Calculated properties

HSE predicts that NaCl-type SrTe (uniaxially strained by -1.2% along [001]) has a calculated band gap of 2.59 eV. Experiment gives unstrained SrTe (Fm-3m) a smallest direct gap of 3.6 eV (optical spectroscopy). GW (G₀W₀@LDA) gives tetragonal O$_{2}$Zr (uniaxially strained by -0.8% along [100]) a calculated band gap of 5.76 eV. Experimentally, unstrained O2Zr (tetragonal, P42/nmc) has a band gap of 5.8 eV. HSE06@PBE predicts that Cd$_{2}$HgS$_{3}$ in No. 119 ((001)-plane biaxial strain: -1%) (remark: doubtful: the k-mesh, or the interpolation on it, may be too coarse) has a calculated band gap of 1.39 eV. GFN1-xTB (tight binding) predicts that GaB4N5 in R3m has a calculated band gap of 0.76 eV. revPBE gives CuIrMo$_{2}$ in No. 25 a calculated band gap of 0.00 eV. PBE+D3(BJ) predicts that As$_{4}$Ga$_{3}$In in No. 115 has a calculated band gap of 0.28 eV. Experimentally, In0.25Ga0.75As (alloy, F-43m) has a band gap of 1.18 eV (film, strained on GaAs, optical measurement). HSEsol gives rhombohedral RbGeI3 in R3m (+1.5% biaxial strain in the (10-10) plane) a calculated band gap of 0.67 eV. HSE06@PBE predicts that Pb$_{6}$SeTe$_{5}$ in No. 12 (+2.4% biaxial strain parallel to (100), zero out-of-plane strain) has a calculated band gap of 1.06 eV. r²SCAN gives HfSnSSe3 in P3m1 (+3% biaxial strain in the (0001) plane) a calculated band gap of 0.75 eV. HSE06@PBE predicts that S$_{3}$Se$_{5}$W$_{4}$ in No. 156 (uniaxially strained by +1.5% along [0001]) has a calculated band gap of 1.24 eV. rSCAN gives COSc$_{2}$ in No. 160 a calculated band gap of 1.32 eV. LDA gives HgSe$_{2}$Zn in No. 156 (ordering with P3m1 symmetry, 38% of pairs unlike) a calculated band gap of 0.00 eV.